DFT results

[DFT (PBE)] hexagonal Ti5Sn3 (P6_3/mcm), (0001) biaxial strain, ε = +2.4%: volume = 20 Å³/atom; vs expt.: unstrained Ti5Sn3 (P63/mcm): volume = 19.13 Å³/atom (diffraction)
[CHGNet 0.3.0 (machine-learned potential)] trigonal CuFeOSe (P3m1) (remark: not the ground state): volume = 16 Å³/atom
[DFT (PBE)] tetragonal Na2CoPb2 (I4_1/amd): volume = 25 Å³/atom
[DFT (PBE)] rhombohedral ScTiO3 (R-3c): volume = 11 Å³/atom
[r2SCAN meta-GGA] tetragonal ZrNbN2 (P4/mmm): volume = 11 Å³/atom
[PET-OMat-S (machine-learned potential)] trigonal GaB5P3As3 (P3m1): volume = 14 Å³/atom
[PET-MAD-S 1.6 (machine-learned potential)] In3ScAl2N6 (P31m): volume = 14 Å³/atom
[DFT (PBEsol)] monoclinic Li2In2SeS3 (C2): volume = 23 Å³/atom